First-principles data

[DFT-PBEsol] C2 O6 Sr1 Zn1 (#148): reciprocal of the direction-averaged inverse hole effective mass = 2.534 m_0, isotropic shear modulus μ (Hill approximation) = 31.25 GPa, Young's modulus (Voigt–Reuss–Hill average) = 84.33 GPa, stiffness matrix element C11 = 176.2 GPa, stiffness matrix element C12 = 87.71 GPa
[DFT-r2SCAN] Bi2 Ru1 (#225): ρ = 11.75 g cm⁻³, mean nearest-neighbor separation = 2.877 Å, unit-cell edge length a = 6.645 Å, closest interatomic contact involving ruthenium = 2.877 Å
[DFT-HSE06] Al3 As2 B4 P5 (#44), +1.5% biaxial strain in the (010) plane, other dimensions held: calculated minimum direct band gap = 0.807 eV
[r²SCAN+rVV10] FeC4O4 (Ibam), -1% uniaxial strain along [100] (remark: doubtful): m_e* = 7.09 m_0
[BEEF-vdW] Ca3 N1 Sb2 Sc1 (#71), +1% uniaxial strain along [010], other dimensions held: calculated band-gap energy = 0.0 eV
[rev-vdW-DF2] Nb1 S1 Se7 W3 (#156): average volume per atom = 21 A^3/atom
[DFT-r2SCAN] Br3 Ga2 P3 Si2, 2D sheet (remark: doubtful): electron affinity (EA) = 3.8 eV
[DFT-r2SCAN] Ga1 O4 Ta1 (#44): average volume per atom = 11 A^3/atom
[DFT-HSE06] Rh1 Ti1 V1 (#13): D(E) averaged from about 0.4 eV below to about 0.4 eV above E_F = 0.612 states/eV per atom
[PET-OMat-S (machine-learned potential)] Cu3 Ni1 Pd1 Sc1 (#160), +1.5% biaxial strain in the (0001) plane, other dimensions held: energy relative to the unstrained structure = 5.829 meV/atom, mean in-plane stress (negative in compression) = 4.426 GPa
[SevenNet-0 (machine-learned potential)] C1 Ti2 (#164), on the lattice of CV2: isotropic shear modulus μ (Hill approximation) = 112.4 GPa, Young's modulus (Voigt–Reuss–Hill average) = 305.3 GPa, stiffness matrix element C11 = 617.7 GPa, stiffness matrix element C12 = 276.1 GPa, stiffness matrix element C13 = 254.3 GPa, stiffness matrix element C33 = 459.6 GPa
[B3PW91] Ba1 Cu2 O2 (#141): calculated band-gap energy = 3.1 eV
[EAM (force field)] Al1 Mo4 Ti1 (#12), -0.75% uniaxial strain along [001]: energy relative to the unstrained structure = 0.623 meV/atom, σ_uniaxial (tensile > 0) = -1.648 GPa
[DFT-r2SCAN] Ni7 Rh1 (#225), -0.8% biaxial strain in the (001) plane: total magnetic moment per atom = 0.8 Bohr magnetons per atom
[DFT-PBEsol] B1 Ge1 Ni4 (#123) (remark: without LO-TO splitting): highest optical phonon frequency at Γ = 512 cm-1
[DFT-r2SCAN] Ca3 O1 Si1 (#74): average volume per atom = 21 A^3/atom [experimental value: Ca3 O1 Si1 (Pnma): volume = 20.98 Å³/atom (diffraction)]
[DFT-HSE06] TaAs2 (C2/m), +0.75% shear strain between [010] and [001]: calculated band-gap energy = 0.0 eV
[SevenNet-0 (machine-learned potential)] C1 N5 Zr6 (#12), -2% uniaxial strain along [010]: average volume per atom = 12 A^3/atom
[DFT-PBEsol] Hf1 Ir1 Li1 Si1 (#216): calculated minimum direct band gap = 2.311 eV
[DFT-r2SCAN] Cd1 Cl6 Cs1 Ir1 (#149): lowest optical phonon frequency at Γ (imaginary shown as negative) = 44.05 cm-1
[DFT-r2SCAN] ordered Ba0.25Sr0.75ZrO3 (#111) (remark: doubtful): reciprocal of the direction-averaged inverse hole effective mass = 2.971 m_0
[DFT-HSE06] Mn1 Pd6 Zr1 (#123), on the lattice of TaMnPd6: total magnetic moment per atom = 0.6 Bohr magnetons per atom
[DFT-r2SCAN] Rb2 S6 Tb3 Tl1 (#12), at 1 GPa: largest single-site spin moment (m_max) = 5.809 Bohr magnetons
[DFT-PBEsol] Ni4 O9 P2 (#62) (remark: doubtful): average volume per atom = 11 A^3/atom